Calculated properties

HSE06@PBE gives Hg6Si2O7 [C2/m] (+0.8% uniaxial strain along [100]) a calculated band-gap energy of 2.01 eV. SevenNet-l3i5 (machine-learned potential) gives ordered ScIn0.5Al0.5O3 [R3] (R3 atomic arrangement with 23% mixed pairs) an E_form of -2.85 eV per atom. r²SCAN gives a sheet of TaSe2 an E_vac − E_F of 4.71 eV. r²SCAN gives ordered Hf0.5Zr0.5 [P-6m2] (under 4.5 GPa) a volume of 22.0 Å³ per atom. GGA-PBEsol predicts that ZrPd6Ge3Si3 [P-6m2] has a N(E) within ~0.4 eV of E_F of 0.487 states/eV per atom. GGA-PBE gives CaGa2As2 [R-3m] (-2% uniaxial strain along [11-20]) a lowest optical-branch frequency at the BZ center (negative for an imaginary mode) of 70.39 1/cm. r²SCAN gives Ag2In [Cm] (under biaxial strain of +2.4% in the (001) plane, other dimensions fixed) a mean nearest-neighbour distance of 2.954 Å, a shortest bond length from In to its first coordination sphere of 2.940 Å and a longest In bond length in the first coordination shell of 3.228 Å. GGA-PBEsol gives In3GaN3Sb [Pm] an E_form of 0.15 eV per atom. PBE+U gives CoCu2F4 [P4122] a volume of 14.1 Å³ per atom. SevenNet-0 (machine-learned potential) predicts that Hf2O9SnSr3 [P4/mmm] has a volume of 14.1 Å³ per atom. GGA-PBE gives Sr6SiGeO2 [Pmma] (Pmma order with 67% unlike pairs) (remark: doubtful: the gap is so narrow that the bands may be inverted) a directionally averaged hole effective mass (harmonic mean) of 0.090 m_0. GGA-PBE predicts that Au2GaLi4Pb [R3m] ((10-10) in-plane biaxial strain of -1%) has a N(E) within ~0.2 eV of E_F of 0.287 states/eV per atom, a strain energy of 0.981 meV per atom and an avg. in-plane stress (+ = tension) of -0.804 GPa. GGA-PBE gives CuAu-ordered In0.5Ga0.5P (remark: doubtful) a static dielectric constant κ of 14.6. rev-vdW-DF2 predicts that FNSn2 [Pmn21] (under uniaxial strain of -3% in the [100] direction, other dimensions fixed) has a strain energy of 5.153 meV per atom and a uniaxial stress (+ tensile, − compressive) of -2.633 GPa. LDA gives MgCd2Zn3O6 [Cm] an average electron effective mass of 0.11 m_0. Measurements on ZrO2 (phase not stated) find a transverse speed of sound of 3660 m/s (ceramic, sample density 5.70 g/cm3). RPBE predicts that zirconium oxide (ZrO2) [Pca21] has a speed of sound (shear waves, polycrystal) of 3.781 km/s and a Debye temperature from elastic wave velocities of 548.1 K. In the lab, HfS2 (1T octahedral layered, P-3m1) shows a band gap of 1.96 eV. GW (G₀W₀@PBEsol) gives hafnium disulphide (HfS2) [Pa-3] a calculated band-gap energy of 1.13 eV. HSE06 gives AlNP2Sb2 [P3m1] a calculated band-gap energy of 0.00 eV. vdW-DF gives ordered In0.2Sc0.6Al0.2N [Cm] an average electron effective mass of 0.53 m_0. Measurements on TaAs2 (monoclinic C2/m) find a = 9.343, b = 3.386, c = 7.762 Å (X-ray powder diffraction, on the paper's own axes). Measurements on unstrained TaAs2 (NbAs2 type, C2/m) find a density of 10.34 g/cm³ (X-ray density, X-ray diffraction). GGA-PBEsol predicts that tantalum diarsenide (TaAs2) [C2/m] ((010) in-plane biaxial strain of +0.8%) has a cell parameter a of 9.420 Å, a lattice constant b of 3.356 Å, a unit cell dimension c of 7.817 Å, a D_calc of 10.23 g/cm³, a mean nearest-neighbour distance of 2.608 Å and a shortest bond length from Ta to its first coordination sphere of 2.660 Å. r²SCAN gives ZrTa6C7 [R-3m] (at 4 GPa) a calculated band-gap energy of 0.00 eV. MACE-MPA-0 (machine-learned potential) predicts that zirconium orthogermanate (ZrGeO4) [P-4m2] has a lowest optical-branch frequency at the BZ center (negative for an imaginary mode) of -68.96 1/cm. r²SCAN predicts that PtSi4TiZr2 [Pm] ((001) in-plane biaxial strain of +1%) (remark: doubtful) has a shortest bond length from Pt to its first coordination sphere of 2.402 Å. r²SCAN gives ordered In0.5Ga0.5AlO3 [R3] an average electron effective mass of 0.30 m_0. GGA-PBEsol gives cubic vanadium mononitride (lattice fixed to that of TiN) (remark: without LO-TO splitting) a highest optical phonon frequency at Γ of 253 1/cm. GGA-PBEsol predicts that Mo2N3W [Cmc21] (under 2.5 GPa) has a N(E) within ~0.4 eV of E_F of 0.449 states/eV per atom. PET-OMAD-S+D3(BJ) (machine-learned potential) gives ordered In0.375Ga0.625N [P3m1] a polycrystalline shear modulus in the Voigt-Reuss-Hill approximation of 71.96 GPa, an aggregate Young's modulus Y (VRH) of 188.1 GPa, an elastic stiffness constant C11 of 261.6 GPa, an elastic stiffness constant C12 of 114.4 GPa, an elastic stiffness constant C13 of 95.91 GPa and an elastic stiffness constant C33 of 329.1 GPa. r²SCAN gives RbAgF3 [Pm-3m] (+0.5% uniaxial strain along [111]) a N(E) within ~0.2 eV of E_F of 0.283 states/eV per atom, a strain energy of 0.057 meV per atom and a uniaxial stress (+ tensile, − compressive) of 0.229 GPa. SCAN gives As2BiGa2In [P3m1] (lattice fixed to that of InGa2As2Sb) a N(E) within ~0.2 eV of E_F of 0.152 states/eV per atom. revTPSS predicts that BiGaGe2S5 [P3m1] (remark: doubtful: it includes the strain energy of another functional's geometry) has an E_form of -0.31 eV per atom. PET-MAD-S 1.6 (machine-learned potential) gives a sheet of HfSSe an average in-plane Young's modulus Y_2D of 68.82 N/m. GGA-PBE gives B4Fe2Ta [Immm] a magnetic moment per atom of 0.29 μB/atom.